{"formula": "2H-carborundum", "case": "B_{C} defect, under +1.5% of biaxial strain in the (0001) plane, 1 in 18", "xc": "PW91", "calculated widest gap near the Fermi level [eV]": 2.134, "calculated gap between filled and empty levels [eV]": 0.000, "expt.": "undoped SiC (2H, P63mc): band gap = 3.3 eV"}
{"formula": "ditantalum pentoxide", "sg": "Cmmm", "xc": "DFT (LDA)", "calculated widest gap near the Fermi level [eV]": 2.110, "calculated gap between filled and empty levels [eV]": 2.110, "expt.": "Ta2O5 (Amm2): band gap = 4.0 eV (powder, diffuse reflectance)"}
{"formula": "Li2TaNbO6", "sg": "R3", "xc": "DFT-PBE", "calculated widest gap near the Fermi level [eV]": 4.109, "calculated gap between filled and empty levels [eV]": 4.109}
{"formula": "ordered Sc0.5In0.5N", "sg": "P4/mmm", "xc": "PBE0", "calculated widest gap near the Fermi level [eV]": 2.073, "calculated gap between filled and empty levels [eV]": 2.073}
{"formula": "ordered W0.75Mo0.25S0.25Se1.75", "sg": "P3m1", "case": "neutral V_{Se} defect (site 4 of 7), 36-atom cell", "xc": "HSE06@PBE", "calculated widest gap near the Fermi level [eV]": 0.998, "calculated gap between filled and empty levels [eV]": 0.998}
{"formula": "BiSb3Te6", "case": "two-dimensional (2D) nanosheet", "xc": "HSE06@PBE", "calculated widest gap near the Fermi level [eV]": 1.127, "calculated gap between filled and empty levels [eV]": 1.127}
{"formula": "GeSi5", "sg": "P3m1", "case": "C_{Ge} defect (site 2 of 2), 1 in 6", "xc": "HSE06@PBE", "calculated widest gap near the Fermi level [eV]": 1.070, "calculated gap between filled and empty levels [eV]": 1.070}
{"formula": "alpha-Ga4GeO8", "sg": "C2/m", "case": "Al_{Ga} defect (6-fold site), 1 in 8", "xc": "r2SCAN0", "calculated widest gap near the Fermi level [eV]": 5.550, "calculated gap between filled and empty levels [eV]": 5.550}
{"formula": "indium copper oxide (InCu7O4)", "sg": "C2/m", "case": "neutral V_{Cu} defect (site 3 of 4), 24-atom cell", "xc": "DFT-PBE", "calculated widest gap near the Fermi level [eV]": 0.540, "calculated gap between filled and empty levels [eV]": 0.000}
{"formula": "ordered Mg0.2Zn0.8O", "sg": "R3m", "xc": "DFT-PBEsol", "calculated widest gap near the Fermi level [eV]": 0.835, "calculated gap between filled and empty levels [eV]": 0.835, "expt.": "Mg0.2Zn0.8O (alloy, wurtzite, P63mc): optical gap = 3.75 eV (film, 300 K, nominal composition, Mg fraction 0.1725 by EDX, Tauc plot of absorption)"}
{"formula": "ordered Mg0.5Zn0.5O", "sg": "R-3m", "xc": "HSE06@PBE", "calculated widest gap near the Fermi level [eV]": 4.492, "calculated gap between filled and empty levels [eV]": 4.492, "expt.": "Mg0.5Zn0.5O (alloy): band gap = 4.5 eV (film)"}
{"formula": "Br3F3Sc2", "case": "two-dimensional (2D) nanosheet", "xc": "DFT (LDA)", "calculated widest gap near the Fermi level [eV]": 2.968, "calculated gap between filled and empty levels [eV]": 2.968}